Computed values

With DFT (PBEsol), we obtain for rhombohedral Al4C3 [R-3m] (+1.5% uniaxial strain along [0001]) a lowest Γ-point phonon frequency excluding acoustic modes (imaginary reported as negative) of 166.4 cm⁻¹, a κl,avg (300 K) of 24.73 W/(m·K), a lattice thermal conductivity perpendicular to the c axis at 300 K of 25.80 W/(m·K), a κL,c(300 K) of 22.60 W/(m·K) and an isotropic average of the lattice thermal conductivity tensor at 300 K in the absence of isotopic disorder of 24.79 W/(m·K).
With DFT (PBE), we obtain for Ir3Si [#221] (in the Ni3Si lattice) an average DOS within approximately ±0.2 eV of the Fermi level of 0.695 states/eV per atom.
Experiment gives NbAs2 (C2/m) a volume of 18.01 Å³/atom (295 K, diffraction). Calculations on niobium diarsenide [#12] with DFT (PBE) yield a volume per atom of 18.4 A^3/atom.
Calculations on cubic strontium fluoride with DFT (PBEsol) (remark: doubtful) yield a calculated direct gap Eg,dir of 6.947 eV.
Calculations on B2 MgLa (+2% [001] uniaxial strain) with DFT (LDA) yield an average DOS within approximately ±0.2 eV of the Fermi level of 0.951 states/eV per atom, a mean carrier speed at the Fermi energy of 3.949 10⁵ m/s, an E(ε) − E(0) of 0.766 meV/atom and a σ_uniaxial (tensile > 0) of 0.456 GPa.
With DFT (PBEsol), we obtain for Ga2AlBN4 [#111] (+2.25% (001) biaxial strain) a volume per atom of 9.8 A^3/atom.
When BaCd2P2 (P-3m1) is measured, the highest zone-centre phonon is 262 cm⁻¹ (powder, Raman). With DFT (PBEsol), we obtain for BaCd2P2 [#164] (remark: without LO-TO splitting) a maximum zone-center phonon frequency (no LO-TO splitting) of 257 cm⁻¹.
With DFT (r2SCAN), we obtain for PtAlCu2 [#119] a calculated VBM–CBM gap of 0.00 eV.
Experiment gives LuAu (Pm-3m) a band gap of 0 eV (CsCl type, a metal, no gap). With r2SCAN+SOC, we obtain for B2 LuAu [#221] a calculated VBM–CBM gap of 0.00 eV.
With MACE-MPA-0 (machine-learned potential), we obtain for ordered Si0.5Ge0.5 [#187] (+1.2% (0001) biaxial strain) an E(ε) − E(0) of 3.451 meV/atom and a mean in-plane stress σ∥ (positive = tensile) of 2.057 GPa.
With DFT (r2SCAN), we obtain for Ta3MoC2 [#156] an average DOS within approximately ±0.2 eV of the Fermi level of 0.290 states/eV per atom, a polycrystalline shear modulus in the Voigt-Reuss-Hill approximation of 145.6 GPa, a Young's modulus (Voigt–Reuss–Hill average) of 370.9 GPa, an elastic constant C11 of 495.3 GPa, an elastic constant C12 of 164.7 GPa and an elastic constant C13 of 156.9 GPa.
In experiments on unstrained ZnO (P63mc), the band gap is 3.28 eV (powder, 300 K, photoluminescence). With DFT (r2SCAN), we obtain for zincite (zinc oxide) (+0.75% (0001) biaxial strain) a calculated direct gap Eg,dir of 1.250 eV.
Calculations on InGaAlP3 [#156] (+2.4% [0001] uniaxial strain) with r2SCAN+D3(BJ) yield a calculated direct gap Eg,dir of 1.523 eV.
Calculations on rock-salt CaTe [Fm-3m] (+2% biaxial strain in the (001) plane, other dimensions held) with DFT (PBEsol) yield a mean nearest-neighbour (NN) spacing of 3.146 Å, a minimum first-shell distance around Te of 3.146 Å and a distance from tellurium to the furthest atom in its first coordination sphere of 3.209 Å.
With DFT (PBEsol), we obtain for TiAgIn2 [#156] an average DOS within approximately ±0.2 eV of the Fermi level of 0.743 states/eV per atom, a mean carrier speed at the Fermi energy of 2.668 10⁵ m/s, an unscreened plasma energy averaged over polarisation directions of 3.041 eV, a basal-plane Drude plasma energy ħω_p of 3.518 eV, a c-axis Drude plasma frequency of 1.728 eV and an orientationally averaged ρλ figure of merit of 20.88 10⁻¹⁶ Ω m².
With DFT (PBEsol), we obtain for CSi2 [#156] a compression modulus of 150 GPa.
Measurements on SiO2 (P42/mnm) find an optical gap of 8.75 eV (single crystal, 290 K, optical absorption threshold). With GW (G₀W₀@PBE), we obtain for stishovite (silica) [#136] a calculated VBM–CBM gap of 8.17 eV.
With DFT (PBE), we obtain for magnesium oxide [#225] (under +1.5% shear between [110] and [001]) an E(ε) − E(0) of 0.971 meV/atom and a τ_shear of 2.152 GPa.
With DFT (PBEsol), we obtain for GaAlBP3 [P3m1] (remark: without LO-TO splitting) a maximum zone-center phonon frequency (no LO-TO splitting) of 705 cm⁻¹.
As measured, CsBr (CsCl structure, Pm-3m) has a Debye temperature of 149.5 K (from elastic constants, near 0 K). As measured, CsBr (CsCl type, Pm-3m) has a longitudinal speed of sound of 2.491 km/s (single crystal, 286 K, Hill average of single-crystal constants, ultrasonic pulse) and a transverse speed of sound of 1.413 km/s (single crystal, 286 K, Hill average of single-crystal constants, ultrasonic pulse). As measured, CsBr (Pm-3m) has a Poisson's ratio of 0.257 (polycrystal, 300 K, Hill average computed from single-crystal elastic constants). Calculations on NaCl-type cesium bromide with DFT (PBEsol) yield a Hill-averaged Poisson ratio of 0.303, a longitudinal wave speed cL in a polycrystal of 2.309 km/s, a transverse acoustic velocity vT in polycrystalline form of 1.229 km/s and a ΘD (elastic) of 113.5 K.
With DFT (PBE), we obtain for VZr2CN2 [#156] an average DOS within approximately ±0.2 eV of the Fermi level of 0.419 states/eV per atom.
Calculations on MgAgSn [F-43m] with TPSS yield a calculated VBM–CBM gap of 0.00 eV.
Calculations on AlB2-type yttrium diboride (+0.75% (10-10) biaxial strain) with PET-MAD-S 1.6 (machine-learned potential) yield a lowest Γ-point phonon frequency excluding acoustic modes (imaginary reported as negative) of 315.6 cm⁻¹.
In the lab, unstrained C (graphite, P63/mmc) shows a band gap of 0.0 eV (0 K). With hybrid DFT (HSE06), we obtain for graphite (C) [P63/mmc] (+4.5% shear strain between [1-100] and [11-20]) a calculated VBM–CBM gap of 0.00 eV.